Calculated properties

[DFT-r2SCAN] GaNi3Sc3Si2 in P-62m, hexagonal: magnetic moment per atom = 0.0 μ_B/atom
[DFT-r2SCAN] Ir2GaMnO5F3 in Pmn21, orthorhombic (remark: the magnetic order is undecided): magnetic moment per atom = 0.0 μ_B/atom
[DFT-PBE] SnTe2O6 in P21/c, monoclinic: heat of formation = -1.2 eV/atom
[DFT-HSE06] MoAcBO6 in P21, monoclinic: calculated band gap = 5.3 eV
[r2SCAN+rVV10] TaRb3Te4 in Cmcm, orthorhombic, NM calculation: volume per atom = 43 Å3/atom
[r2SCAN+U] Mn2SiO4 in I-42m, tetragonal: volume per atom = 14 Å3/atom [lab value: Mn2SiO4 (Pnma): volume = 11.62 Å³/atom (diffraction)]
[DFT-r2SCAN] GaBa2CsTe4 in I-42m, tetragonal: magnetic moment per atom = 0.0 μ_B/atom
[r2SCAN+rVV10] TaTiO4 in Cmmm, orthorhombic: density = 7.28 g/cm³, energy relative to the most stable decomposition products = 26 meV per atom, atomization energy per atom = 7.28 eV/atom, total DOS at the Fermi energy = 0.38 per eV per atom
[r2SCAN linear response, Monte Carlo] ReVF6 in P4/mmm, tetragonal: AFM transition temperature T_N from linear-response Jij = 457 K
[DFT-r2SCAN] Na2WF6 in I4/mmm: volume per atom = 14 Å3/atom
[DFT-r2SCAN] MnBi4S7 in C2/m, monoclinic: density = 6.21 g/cm³, energy relative to the most stable decomposition products = 7 meV per atom, atomization energy per atom = 3.29 eV/atom
[DFT-r2SCAN] PtMnTi2Sb2 in R3m, rhombohedral (remark: the magnetic order is undecided): site magnetic moment (max.) = 2.47 μ_B, Js = 0.10 T, abs((N_↑ − N_↓)/(N_↑ + N_↓)) at EF = 99 %
[an optimally tuned hybrid (PBE-based)] magnesite (MgCO3): calculated lowest direct band gap minus fundamental band gap from the optimally tuned hybrid = 0.47 eV, SR exact-exchange weight from optimal tuning = 36.5 %, spread of the Wannier function used for tuning = 1.60 Å²
[r2SCAN+U] MnFeO5As in C2/c, monoclinic: noncollinear (NCL) energy gain ΔE vs. the lowest collinear (CL) state = 1.5 meV per magnetic atom, energy gain of noncollinear order at fixed geometry = 2.5 meV per magnetic atom, energy gain of the lowest magnetic state found (collinear or noncollinear) over the trial's own order = 1.5 meV per magnetic atom, stabilization energy of the lowest collinear or noncollinear state relative to the ferromagnet = 91 meV per magnetic atom
[DFT-r2SCAN] Mo2Sc2Fe2O13 in P312, trigonal: volume per atom = 14 Å3/atom
[r2SCAN+rVV10] CsMn2Be2As3 in R-3m: calculated Eg (direct) = 1.36 eV
[r2SCAN+rVV10] SnPdRh3Mn3 in R3m, rhombohedral: magnetic moment per atom = 1.7 μ_B/atom
[DFT-r2SCAN] A15 Mo3Os in Pm-3n: density = 12.94 g/cm³, energy relative to the most stable decomposition products = 26 meV per atom, atomization energy per atom = 6.24 eV/atom, total DOS at the Fermi energy = 0.91 per eV per atom [lab value: density = 13.1 g/cm³ (approximate)]
[DFT-r2SCAN] PtCuLa4Ba2O10 in Cmmm, orthorhombic (remark: the magnetic order is undecided): magnetic moment per atom = 0.1 μ_B/atom
[r2SCAN+rVV10] Be4OF6 in P42/nmc: volume per atom = 9 Å3/atom
[r2SCAN+D3] ordered Cl2BrO in C2, monoclinic: calculated band gap = 2.1 eV
[DFT-PBE] Cr2Pr2Si4C in Cmmm, orthorhombic, NM calculation: heat of formation = -0.5 eV/atom
[DFT-HSE06] Li2SrCaF6 in R3: volume per atom = 12 Å3/atom
[PBEsol+DMFT at 600 K with a fixed double counting, paramagnetic] In4Co8Zr3Y in Pm-3m, cubic, double counting: fixed, kelvin: 600: DMFT spectral gap in the paramagnetic state = 0.0 eV, m*/m_band (DMFT) = 2.0, coefficient of the T-linear electronic heat capacity per formula unit in DMFT = 113.3 mJ/(mol K²), DMFT long-time local moment along one axis in the paramagnetic state, maximum over sites = 0.5 μ_B, largest equal-time local moment along one axis in DMFT = 1.49 μ_B